DFT-PBE predicts that bcc Fe has an elastic constant C12 of 146.2 GPa, an elastic constant C44 of 100.2 GPa, a largest spin moment on one atom of 2.166 μB, a Poisson's ratio (Hill average) of 0.306, a longitudinal speed of sound in a polycrystal of 6.091 km/s and a transverse speed of sound in a polycrystal of 3.222 km/s. As measured, it has a C12 of 134.7 GPa (bcc, single crystal, 298 K), a C44 of 117 GPa (298 K, ambient conditions), an ordered moment of 2.2 μB (for Fe, polarized neutron diffraction), a Poisson's ratio of 0.28 (α, bcc), a longitudinal speed of sound of 5957 m/s (293 K, soft iron) and a transverse speed of sound of 3200 m/s.
DFT-PBE gives β-Co an elastic constant C12 of 171.1 GPa, an elastic constant C44 of 143.2 GPa and a largest spin moment on one atom of 1.680 μB. Experiment gives Co (Fm-3m) a C12 of 160 GPa (298 K) and a C44 of 92 GPa (298 K). Experiment gives Co (cubic close-packed (fcc), nanocrystalline, Fm-3m) an ordered moment of 1.8 μB (film, 21.6 nm, for Co, 300 K, SQUID magnetometry).